Computed values

- Sn₂InS₄ (R3̄m): r2SCAN+rVV10 density 4.91 g/cm³, energy above competing phases 78 meV/atom, cohesive energy 3.64 eV/atom, states at Fermi level 0.37 per eV per atom
- Ta11W5 (Pm): r2SCAN mean ε2 of the transitions between bands from 800 to 2500 nm 19.0, mean absorption of a small sphere in water from 700 to 1350 nm 6.1 μm² per μm³, mean absorption of a small sphere in water from 400 to 700 nm 13.5 μm² per μm³
- cubic zirconium trialuminide: r2SCAN volume 17.1 Å³/atom; vs measured: ZrAl3 (I4/mmm): volume = 17.28 Å³/atom (diffraction)
- CuTl₃Br₆ (P2₁/c): r2SCAN+rVV10 formation energy -0.71 eV/atom
- TiP-type zirconium monoarsenide: PBEsol resistivity at 300 K of a square wire 8 nm wide 53.1 μΩ cm
- Hf₃ScN₄(100) surface (Cmmm): r2SCAN surface energy 1.63 J/m2
- AgZn3GaS5 (P1): r2SCAN+rVV10 lattice thermal conductivity along a at 300 K by the Boltzmann equation in r2SCAN 5.52 W/(m K), lattice thermal conductivity along b at 300 K by the Boltzmann equation in r2SCAN 3.95 W/(m K), lattice thermal conductivity along c at 300 K by the Boltzmann equation in r2SCAN 4.22 W/(m K), free path beyond which half of the heat is carried at 300 K by the Boltzmann equation in r2SCAN 203.9 nm, mean lattice thermal conductivity with one isotope of each element at 300 K by the Boltzmann equation in r2SCAN 4.63 W/(m K), share of the heat-carrying phonons' scattering that is by four-phonon collisions at 300 K by the Boltzmann equation in r2SCAN 16.4 %
- ZnMg₂P₂ (P3m1): a thermal average over PBEsol's bands (fitted to HSE06's, with spin-orbit coupling) holes' conductivity mass on HSE06's bands 0.438 mₑ
- AgLaO₂ (R3̄m): r2SCAN lattice thermal conductivity in its best direction at 300 K by the Boltzmann equation in r2SCAN 9.24 W/(m K)
- Ti₂ScO₅(112̄) surface (C2/c): r2SCAN work function 3.85 eV
- InTeCl (indium telluride chloride) (P2₁/c): r2SCAN+rVV10 formation energy -0.88 eV/atom
- BaGa₂O₄ (barium gallate) (P6₃): r2SCAN density 5.13 g/cm³, energy above competing phases 9 meV/atom, cohesive energy 5.17 eV/atom
- LiOH (anhydrous lithium hydroxide) (P4/nmm): HSE06+D3 calculated band gap 6.29 eV
- Ni₆FeTi (Fm3̄m): r2SCAN net magnetic moment 0.68 μB/atom
- CuNa₃O₂ (Ibam): r2SCAN volume 13.4 Å³/atom
- Cd₂MoO₇Se (P2₁): HSE06 calculated band gap 5.08 eV
- Ta3Cu (P4/mmm), spin-orbit: if heavy: the bands' velocities (r2SCAN, with PBEsol's spin-orbit correction) plasma energy in r2SCAN, with any correction for spin-orbit coupling 4.54 eV
- MgB2O4 (C2/c): r2SCAN electronic permittivity 2.86
- ilmenite-type magnesium metagermanate, temperature: 300, grain: 20, mass of: Mg, mass: 65.4: Boltzmann equation in r2SCAN, with Mg's mass set to 65.4 mean lattice thermal conductivity in grains of 20 nm at 300 K by the Boltzmann equation in r2SCAN, with one element's mass changed 4.82 W/(m K)
- LiCaBi (Pnma): HSE06 calculated least direct gap 1.08 eV, density 5.45 g/cm³, energy above competing phases -82 meV/atom
- GaBa₃SbO₇ (I4mm): HSE06 with spin-orbit coupling valley splitting of the valence edge in HSE06 0.000 meV
- Hf₄CO (R3̄m): r2SCAN+rVV10, for the best-conducting or the mean polarisation (remark: above a zero of ε1 at 1.39 eV that is too damped to count) energy of the lowest plasmon for the best-conducting or the mean polarisation 17.93 eV
- HgNa₃F₇(100) surface (Cm): r2SCAN surface energy 0.19 J/m2
- Sc₄Y₃LaO₁₂ (Pm): HSE06 calculated least direct gap 6.15 eV, calculated band gap with spin-orbit coupling 6.14 eV